Computed values

LDA+U predicts that NiSr2BaO4 in C2/c has a largest single-site spin moment (m_max) of 1.435 μ_B.
HSE12 predicts that Ru3V5 in Cmmm has a computed band gap of 0.0 eV.
r²SCAN predicts that Rb2InBiI6 in R-3 (remark: doubtful) has a static dielectric constant κ of 21.
r²SCAN predicts that Pb9Gd2La in P-3m1 has a V/N of 29 Å³ per atom.
PET-OMat-S (machine-learned potential) gives rocksalt SnSe (-4.5% [111] uniaxial strain) a V/N of 27 Å³ per atom. As measured, unstrained SnSe (Fm-3m) has a volume of 27.27 Å³/atom (diffraction).
GGA-PBEsol gives Al2Cu2PtAg3 in Fmmm (remark: doubtful: the cell and its end members may not have kept one structure) an excess enthalpy over a mechanical mixture of P4/mmm Pt2CuAl and P4/mmm Ag2CuAl of 13.27 meV per atom.
GGA-PBEsol gives CdNaClBr2 in P21/m (remark: without LO-TO splitting) a maximum zone-center phonon frequency (no LO-TO splitting) of 236 cm-1.
PET-OMat-S (machine-learned potential) predicts that MgSbSe2Br in C2/m has a bulk elastic modulus of 21 GPa.
HSE predicts that In3AlSb2As2 in R3m (-2.4% biaxial strain in the (0001) plane) has a mean density of states in a window of roughly ±0.2 eV centred on E_F of 0.023 states/eV per atom, a strain energy of 12.38 meV per atom and a ⟨σ_∥⟩ (tension positive) of -2.823 GPa.
r²SCAN predicts that Sr3SeTe2 in Immm (remark: doubtful) has an average electron effective mass of 0.38 m0.
LAK predicts that Al2Ru in Fddd (+0.75% [010] uniaxial strain) has a V/N of 14 Å³ per atom.
HSE predicts that Al3PtTi2 in R-3m has a V/N of 16 Å³ per atom.